First-principles data

Q: What does PET-MAD-S 1.6 (machine-learned potential) give for Rh<sub>7</sub>Sn<sub>3</sub> (space group C2/m, No. 12) (at 3 GPa)?
A: The mean atomic volume is 15.2 Å³/atom.

Q: What does LDA give for GaAl<sub>5</sub>P<sub>4</sub>As<sub>2</sub> (space group Cm, No. 8) (-1% (001) biaxial strain)?
A: The mean atomic volume is 20.5 Å³/atom.

Task: estimate the CHGNet 0.3.0 (machine-learned potential) result for O3-NaTiO<sub>2</sub> (space group R-3m, No. 166).
Answer: mean atomic volume 10.8 Å³/atom

Q: What does LDA give for Co2Al3 (space group I4/mmm) (at 3 GPa)?
A: The mean atomic volume is 11.5 Å³/atom.

Task: estimate the PET-OMat-S (machine-learned potential) result for Ti<sub>7</sub>W<sub>5</sub> (space group Cmmm, No. 65).
Answer: mean atomic volume 16.6 Å³/atom

Task: estimate the PBEsol result for Ni<sub>5</sub>SnAs<sub>2</sub> (space group Immm, No. 71).
Answer: mean atomic volume 13.2 Å³/atom

Task: estimate the r2SCAN result for In4Al3As4P3 (space group R3m).
Answer: mean atomic volume 24.9 Å³/atom

Experiment gives LaCN2Cl (P21/m) a volume of 15.92 Å³/atom (diffraction).
Task: estimate the PBEsol result for LaCN<sub>2</sub>Cl (space group P2<sub>1</sub>/m, No. 11).
Answer: mean atomic volume 15.5 Å³/atom